DFT results

formula	symmetry	system	theory	result	experimental value
epsilon-iron monosilicide	-	-	MACE-MPA-0 (machine-learned potential)	longitudinal speed of sound in a polycrystal 7.398 km/s; transverse speed of sound in a polycrystal 4.425 km/s; elastic Debye temperature 660.7 K	Debye temperature 690 K (from elastic constants, ultrasonic elastic constants)
ZnCdSe2	P-4m2, tetragonal	-	DFT-r2SCAN	hole mass (harmonic mean over directions) 0.253 m_e	-
SiGe5N8	Pm, monoclinic	-	HSE06@PBE	calculated smallest direct gap 4.031 eV	-
Mn4CaO7	C2/c, monoclinic	-	PBE+U	largest spin moment on one atom 3.990 μB	-
LiCrTiO4	Imma	-	rigid-ion Morse (force field)	bulk modulus 144 GPa	-
SnCdGe2O4	Cm, monoclinic	-	rev-vdW-DF2	energy of formation -1.20 eV/atom	-
SnFe3C	Pm-3m, cubic	-	DFT-r2SCAN	calculated band gap 0.00 eV	-
NiAs-type molybdenum mononitride	P63/mmc, hexagonal	-3% uniaxial strain along [1-100]	DFT-PBEsol	density of states within about 0.2 eV of the Fermi level 0.491 states/eV per atom; mean Fermi velocity 6.715 10⁵ m/s	-